First-principles data

We ran r2SCAN on Ba2CaB6O12 [R-3, no. 148] and found that its volume is 12 Å³/atom. Measurements on it find a volume of 12.48 Å³/atom (diffraction).

We ran r2SCAN on BaMgTi2O6 [R3, no. 146] and found that its volume is 12 Å³/atom.

When UPtAs [P6_3/mmc, no. 194] is calculated with r2SCAN, the volume is 21 Å³/atom.

We ran r2SCAN on Cd4OF6 [P-42m, no. 111] and found that its volume is 14 Å³/atom. Experiment gives Cd4OF6 (P42/nmc) a volume of 13.82 Å³/atom (293 K, diffraction).

When FeAlO3 [R32, no. 155] is calculated with r2SCAN+U, the volume is 9 Å³/atom. In the lab, FeAlO3 (Pna21) shows a volume of 9.85 Å³/atom (298 K, diffraction).

When ZnCrO4 [Fd-3m] is calculated with r2SCAN, the volume is 12 Å³/atom.

When Rb2KInF6 [I4/m, no. 87] is calculated with HSE06, the volume is 19 Å³/atom. Experimentally, it has a volume of 18.76 Å³/atom (270 K, diffraction).

When Li4Ag2In [C2/m, no. 12] is calculated with r2SCAN+rVV10, the volume is 17 Å³/atom.

We ran r2SCAN+rVV10 on Cs2CuInCl6 [P6_3mc, no. 186] and found that its volume is 27 Å³/atom.

When CuAlGeSe4 [I-4] is calculated with r2SCAN+rVV10, the volume is 23 Å³/atom.

When CsNiO2 [Cmcm, no. 63] is calculated with r2SCAN, the volume is 21 Å³/atom.

We ran r2SCAN on Pd6Ag2B [P-3m1, no. 164] and found that its volume is 15 Å³/atom.

We ran r2SCAN on Cs2KFe3F12 [C2/m, no. 12] and found that its volume is 17 Å³/atom.

When Gd2Ta2C3 [R-3m] is calculated with r2SCAN+rVV10, the volume is 15 Å³/atom.

When GdRh2GeSi [I4mm, no. 107] is calculated with PBE, the volume is 17 Å³/atom.

When Li8AlSn [R-3m, no. 166] is calculated with r2SCAN, the volume is 18 Å³/atom.